Calculated properties

MoTlOCl4 (C2), under biaxial strain of +0.75% in the (100) plane
functional: rVV10
volume: 24.1 A^3/atom

ordered HfS0.5Se0.5Te (P3m1)
functional: LDA
volume: 25.0 A^3/atom

Zr2CoNi (P21/m)
functional: HSE
volume: 16.1 A^3/atom

SrHg2In2 (I4/mmm)
functional: GGA-PBEsol
volume: 26.5 A^3/atom

Sn3Se4Te2 (C2/m)
functional: rVV10
volume: 29.5 A^3/atom

ordered Hf0.5Zr0.5N (P63/mmc)
functional: PET-OMat-S (machine-learned potential)
volume: 12.0 A^3/atom

BaAuIn2Ge (I4mm)
functional: OFR2
volume: 25.3 A^3/atom

ordered BaSe0.25Te0.75 (Cmmm)
functional: r²SCAN
volume: 42.2 A^3/atom

NaClF2 (R-3m)
functional: SevenNet-l3i5 (machine-learned potential)
volume: 17.8 A^3/atom

delafossite silver indium oxide (R-3m), uniaxially strained by -1.2% along [1-100]
functional: HSE
volume: 14.7 A^3/atom
measured: unstrained AgInO2 (R-3m): volume = 14.63 Å³/atom (diffraction)

In3Al2SbTe6 (C2/m)
functional: LDA
volume: 28.0 A^3/atom

RbAg2Cl3 (Immm)
functional: LDA
volume: 24.1 A^3/atom

Mg2ScAl3O8 (Cm)
functional: optPBE-vdW
volume: 9.4 A^3/atom

SnSi4 (Imm2)
functional: PET-OMat-S (machine-learned potential)
volume: 23.0 A^3/atom

stannite Cu2CdSnTe4, uniaxially strained by +2.25% along [100]
functional: HSE
volume: 30.7 A^3/atom

InGaAlAs3 (C2221)
functional: MACE-MPA-0 (machine-learned potential)
volume: 25.4 A^3/atom